[DFT-PBEsol] CaMn2Ge2 (space group Fmmm): density of states within about 0.4 eV of the Fermi level = 0.586 states/eV per atom, spin polarisation near the Fermi level = -25.70 %, largest spin moment on one atom = 2.162 μB; vs measured: CaMn2Ge2 (I4/mmm): ordered moment 2.7 μB (for Mn, 2 K, neutron diffraction)
[DFT-HSE06] monoclinic Pd3Au2Sn (space group P2/m): density of states within about 0.4 eV of the Fermi level = 0.246 states/eV per atom
[WC] cubic Nb3Se (space group Pm-3n): density of states within about 0.4 eV of the Fermi level = 0.575 states/eV per atom
[DFT (LDA)] Ti4S5Te3 (space group P3m1): density of states within about 0.4 eV of the Fermi level = 0.501 states/eV per atom
[DFT-PBEsol] ScTi2InN (space group P4/mmm): density of states within about 0.4 eV of the Fermi level = 0.822 states/eV per atom
[DFT-r2SCAN] hexagonal YZrB4 (space group P6/mmm), 2 + 2 superlattice: density of states within about 0.4 eV of the Fermi level = 0.213 states/eV per atom
[DFT-PBEsol] La4Ir4NiPd (space group C2/m): density of states within about 0.4 eV of the Fermi level = 0.633 states/eV per atom, shear modulus (Hill average) = 26.89 GPa, Young's modulus (Hill average) = 75.34 GPa, highest zone-centre vibration of the computed cell = 254.6 cm⁻¹, energy of mixing from La2Ir2Ni and La2Ir2Pd in the Immm structure = -1.246 meV/atom, Poisson's ratio (Hill average) = 0.401
[vdW-DF-cx] rhombohedral Hf2NbSe6 (space group R-3): density of states within about 0.4 eV of the Fermi level = 0.438 states/eV per atom